Computed values

Compound, Symmetry, System, observed, Method, Remark, Result
beta-Si3N4, "P6_3/m, No. 176", -, "volume 10.39 Å³/atom (150 K, diffraction)", r2SCAN+rVV10, -, cell volume per atom 10.4 Å³ per atom
MgAgAs-type SnAuSc, -, -, -, "r2SCAN, averaged at 300 K", -, average hole effective mass 0.498 m_0
WTeO6, R-3, -, -, DFT (r2SCAN), -, ion-clamped dielectric constant 5.32; frequency of the lowest-lying optic mode at the zone centre 182 1/cm; highest zone-centre phonon wavenumber with the longitudinal-optical (LO) correction 974 1/cm
PdBaP, "P2_13, No. 198", -, -, DFT (r2SCAN), -, spin polarization of the current (negative for minority spin) 0.0 %
RbTaOCl4, P4, -, -, r2SCAN+rVV10, -, "highest piezoelectric coupling k² for thickness-longitudinal vibration 43.6 %; maximum longitudinal piezoelectric strain coefficient 29.0 pC/N; maximum longitudinal piezoelectric constant e_33 2.37 C m⁻²; maximum e31,f 0.52 C m⁻²; largest g_33 over all crystal orientations 189.4 mV m/N; (e31,f²/ε)_max 3.7 GPa"
Ti3Ga2Ca3O12, "Ia-3d, No. 230", -, -, DFT (r2SCAN), without LO-TO splitting, ω_max(Γ) 862 1/cm
Mg2Rh3Al2, R-3m, -, -, DFT (r2SCAN), -, mass density 6.19 g/cm^3; energy relative to the most stable decomposition products 166 meV atom⁻¹; E_coh per atom 4.56 eV/atom; N(E_F) 0.37 per eV per atom
BeLi6O4, "Fd-3m, No. 227", "temperature: 300, bands: hse06, carriers: holes, doping: 19", -, perturbation theory (r2SCAN), -, electronic contribution to the dielectric constant as entered in AMSET 2.7
ZnCsH3, "Immm, No. 71", -, -, G0W0 with spin-orbit coupling, -, calculated band gap 6.35 eV
MoTiB4, "Immm, No. 71", -, -, DFT (PBEsol), -, total magnetic moment per atom 0.00 Bohr magnetons per atom
CdAuHo, "P-62m, No. 189", -, -, "PBEsol, Reuss's bound at 300 K", -, PBEsol Reuss bulk modulus K_R at room temperature 89.8 GPa
TiHfO4, "P2/c, No. 13", -, TiHfO4 (Pbcn): density 7.21 g/cm³, DFT (r2SCAN), -, mass density 7.26 g/cm^3; energy relative to the most stable decomposition products 19 meV atom⁻¹; E_coh per atom 7.28 eV/atom
NaAu, R-3m, -, -, DFT (PBEsol), -, mass density 8.65 g/cm^3; N(E_F) 0.29 per eV per atom
Cs2NaAlBr6, Fm-3m, -, -, r2SCAN+U, -, mass density 4.08 g/cm^3; energy relative to the most stable decomposition products 35 meV atom⁻¹
Sb4Te3, R3m, -, -, rev-vdW-DF2, -, total magnetic moment per atom 0.00 Bohr magnetons per atom
Sn2PbI6, "R-3m, No. 166", -, -, rev-vdW-DF2, -, total magnetic moment per atom 0.00 Bohr magnetons per atom
BiHg3Sr, "P1, No. 1", spin-restricted, -, DFT (r2SCAN), -, cell volume per atom 29.8 Å³ per atom
chalcopyrite-type NaPN2, -, -, -, DFT (r2SCAN), without LO-TO splitting, ω_max(Γ) 1110 1/cm
GaCsSbBr7, "Cm, No. 8", -, -, DFT (r2SCAN), -, E_f -1.11 eV/atom
Mo2SmSi2C, "P4/mmm, No. 123", -, -, DFT (r2SCAN), 4f moments left out, total magnetic moment per atom 0.00 Bohr magnetons per atom
Ga2Hg3Te5Br2, "Amm2, No. 38", -, -, r2SCAN+rVV10, -, E_f -0.40 eV/atom
TiPtSr2O6, "I4/m, No. 87", -, -, DFT (r2SCAN), without LO-TO splitting, ω_max(Γ) 806 1/cm
PbSr3N, "Pm-3m, No. 221", -, -, DFT (r2SCAN), -, cell volume per atom 29.0 Å³ per atom
HfPtSe2S2, "P2/m, No. 10", -, -, r2SCAN+D4, -, cell volume per atom 22.7 Å³ per atom